InZn₃AgO₅ (P1, No. 1); r²SCAN; V/N 13.4 A^3/atom
Ge2TeSe3 (P-3m1); LDA; V/N 21.9 A^3/atom
LaCuGe2 (R-3m); r²SCAN; V/N 20.3 A^3/atom
Al₈PAs₃Sb₄ (R3m, No. 160); r²SCAN; V/N 25.8 A^3/atom
Pt₂HfSe₆ (P-3m1, No. 164), at p = 8 GPa; HSE06+D3(BJ); V/N 18.8 A^3/atom
NbWMo4 (Cmm2); HSE06; V/N 15.8 A^3/atom
Ga₃In₂P₃Se₃ (Pmm2, No. 25); PBEsol; V/N 23.8 A^3/atom
VMoS₂Se₂ (P3m1, No. 156), at p = 1 GPa; r2SCAN+D3(BJ); V/N 18.5 A^3/atom
CaMgBiBr (R-3m); PET-MAD-S 1.6+D3(BJ) (machine-learned potential); V/N 30.2 A^3/atom
NbHfZrN₃ (P3m1, No. 156); PBEsol; V/N 11.2 A^3/atom
AlLuY₂O (P4/mmm, No. 123); PBEsol; V/N 19.9 A^3/atom
Cd₃ZnTe₄ (P3m1, No. 156); LDA; V/N 31.8 A^3/atom
cubic zirconium mononitride, ε_biax = -0.8% in the (111) plane; HSE06; V/N 11.8 A^3/atom [experimental value: unstrained ZrN (Fm-3m): volume = 11.99 Å³/atom (diffraction)]
B2 ScRu (Pm-3m); PBEsol; V/N 15.9 A^3/atom [experimental value: volume = 16.43 Å³/atom (diffraction)]
CdMgTe₂ (P-4m2, No. 115), ε_biax = +1.2% in the (001) plane; HSE06; V/N 34.7 A^3/atom
yttrium monoaluminate (Pmc2₁, No. 26); r2SCAN+rVV10; V/N 10.8 A^3/atom [experimental value: YAlO3 (P63/mmc): volume = 12.34 Å³/atom (diffraction)]
AgCoHf₄ (P4/mmm, No. 123); LDA; V/N 17.8 A^3/atom
HgGeTe (P3m1, No. 156); rVV10; V/N 30.2 A^3/atom
magnesium metastannate (P2₁/m, No. 11); rVV10; V/N 14.1 A^3/atom
SnCuAu₂ (R3m, No. 160), ε_biax = -1% in the (10-10) plane; HSE06; V/N 19.0 A^3/atom
ReV₇ (I4/mmm, No. 139); HISS; V/N 13.0 A^3/atom
NbVCN (I4₁md, No. 109); PBEsol; V/N 9.8 A^3/atom
Mg₂BaAs₂O₈ (R-3, No. 148), at p = 4.5 GPa; r²SCAN; V/N 12.1 A^3/atom
AgSb2 (P-3m1); HSE06; V/N 25.7 A^3/atom
PtRuZrSc (F-43m, No. 216), ε_biax = +2% in the (001) plane; SOGGA; V/N 17.0 A^3/atom
GaAl₃In₂Zn₂Sr₂ (C2, No. 5); N12; V/N 21.7 A^3/atom
aluminium nitride, uniaxial strain ∥ [0001]: -2%; PBEsol; V/N 10.3 A^3/atom [experimental value: unstrained AlN (P63mc): volume = 10.43 Å³/atom (diffraction)]
AuTa₂Zr₂ (I4/mmm, No. 139); PBEsol; V/N 19.1 A^3/atom
Sc3GaN4 (Cmmm), -1% biaxial strain in the (010) plane; SOGGA; V/N 10.6 A^3/atom
Cu₈PtNi (P2/m, No. 10); PBEsol; V/N 11.7 A^3/atom
palladium(II) sulfate (C2/c, No. 15); r²SCAN (remark: doubtful: it relaxed to a cell whose proportions differ from the given one's by over 8%); V/N 14.2 A^3/atom
RuCoAl2 (Fm-3m); r²SCAN; V/N 12.3 A^3/atom